When monoclinic F₆GaLiNa₂ in P2₁/c is calculated with r2SCAN, the mean atomic volume is 10.8 Å3/atom.

When tetragonal Cu₄GeSn₃Sr₂ in P4̄m2 is calculated with r2SCAN, the mean atomic volume is 21.2 Å3/atom.

We ran r2SCAN on tetragonal RhS₄Y₅ in I4/mmm and found that its mean atomic volume is 21.6 Å3/atom.

When Sc2Te3 in R-3 is calculated with r2SCAN+rVV10, the mean atomic volume is 30.0 Å3/atom. Experimentally, Sc2Te3 (Fddd) has a volume of 29.41 Å³/atom (298 K, diffraction).

We ran r2SCAN on rhombohedral Cs₂F₁₂Ga₃Li in R3̄m and found that its mean atomic volume is 14.8 Å3/atom.

We ran r2SCAN+rVV10 on monoclinic K₂Pm₂S₆Zr in C2/m and found that its mean atomic volume is 27.7 Å3/atom.

We ran r2SCAN on monoclinic B₃W₄ in C2/m and found that its mean atomic volume is 11.5 Å3/atom.

We ran r2SCAN on orthorhombic In₂MgSr in Cmcm and found that its mean atomic volume is 28.3 Å3/atom.

We ran r2SCAN on orthorhombic CuSe₃SrTm in Cmcm and found that its mean atomic volume is 23.9 Å3/atom.

We ran r2SCAN on monoclinic Ge₂K₂O₆Th in C2/m and found that its mean atomic volume is 17.1 Å3/atom.

When monoclinic Br₃Ho in C2/m is calculated with r2SCAN+rVV10, the mean atomic volume is 33.8 Å3/atom.

When orthorhombic Ca₂Cu₄Ga₅ in Immm is calculated with r2SCAN, the mean atomic volume is 17.4 Å3/atom.